Computed values

Calculations on Bi<sub>2</sub>ZrWO<sub>8</sub> (C2) (biaxially strained by +2.4% in the (010) plane) with DFT-PBE (remark: doubtful) yield a mean electron effective mass of 0.80 m_e.
With DFT-PBE, we obtain for an isolated sheet of SnS<sub>2</sub> a formation energy of -0.4 eV/atom.
With WC, we obtain for Al<sub>3</sub>GaS<sub>6</sub> (R3) (+1.5% [0001] uniaxial strain) an energy relative to the unstrained cell of 1.790 meV/atom and a uniaxial stress, positive in tension of 2.174 GPa.
Calculations on Ba<sub>2</sub>Mn<sub>2</sub>OSe<sub>2</sub>F<sub>2</sub> (I4/mmm) (ferromagnetic) with DFT-PBEsol yield a net magnetic moment of 1.1 μB/atom.
Calculations on rocksalt TlI with rev-vdW-DF2 yield an energy relative to the CsCl type structure of -5.37 meV/atom.
With SevenNet-l3i5 (machine-learned potential), we obtain for CuPbAlAs<sub>2</sub> (Pmmm) a lowest optical phonon at the zone centre (negative if imaginary) of -51.67 cm⁻¹.
Calculations on Mg<sub>2</sub>Cd<sub>2</sub>Se<sub>3</sub>Te (Pmm2) with DFT-PBE yield a bulk modulus of 42 GPa.
Calculations on SnSi<sub>3</sub> (Cm) (keeping the GeSi<sub>3</sub> lattice) with DFT (LDA) yield a density of states within about 0.4 eV of the Fermi level of 0.165 states/eV per atom.
Calculations on ZnCo<sub>2</sub>Ge (Fm-3m) with SevenNet-l3i5 (machine-learned potential) yield a formation energy of -0.2 eV/atom.
Calculations on CaZn<sub>3</sub>O<sub>4</sub> (R3m) with HSE06+D4 yield a theoretical smallest direct gap of 2.691 eV.
Calculations on CaAuAs (P6<sub>3</sub>/mmc) ((10-10) biaxial strain, ε<sub>∥</sub> = +2%, ε<sub>⊥</sub> = 0) with vdW-DF-cx (remark: without LO-TO splitting) yield a highest zone-center phonon frequency of 215 cm-1.
With PET-MAD-S 1.6 (machine-learned potential), we obtain for Pd<sub>3</sub>Ag<sub>3</sub>Sn<sub>2</sub> (Pmm2) (biaxially strained by -2.4% in the (100) plane) an energy relative to the unstrained cell of 10.60 meV/atom and a mean in-plane stress, positive in tension of -4.359 GPa.
Calculations on In<sub>3</sub>GaP<sub>4</sub> (Amm2) (biaxially strained by +0.75% in the (001) plane) with DFT-PBEsol yield a mean electron effective mass of 0.06 m_e.
Calculations on Ga2NAs (P3m1) with DFT-PBEsol (remark: without LO-TO splitting) yield a highest zone-center phonon frequency of 549 cm-1.
With DFT (LDA), we obtain for wurtzite GaSb (P63mc) a shear modulus (Hill average) of 33.58 GPa, a Young's modulus (Hill average) of 83.78 GPa, an elastic constant C11 of 105.4 GPa, an elastic constant C12 of 35.80 GPa, an elastic constant C13 of 23.50 GPa and an elastic constant C33 of 121.2 GPa. Experiment gives GaSb (cubic, F-43m) a Young's modulus of 76 GPa (298 K). Experiment gives GaSb (phase not stated) a shear modulus of 34.2 GPa (isotropic average).
Calculations on δ-TiH<sub>2</sub> (Fm-3m) (under an applied pressure of 3 GPa) with DFT (LDA) yield a volume of 7 Å³/atom. In experiments on TiH2 (Fm-3m) at ambient pressure, the volume is 7.42 Å³/atom (diffraction).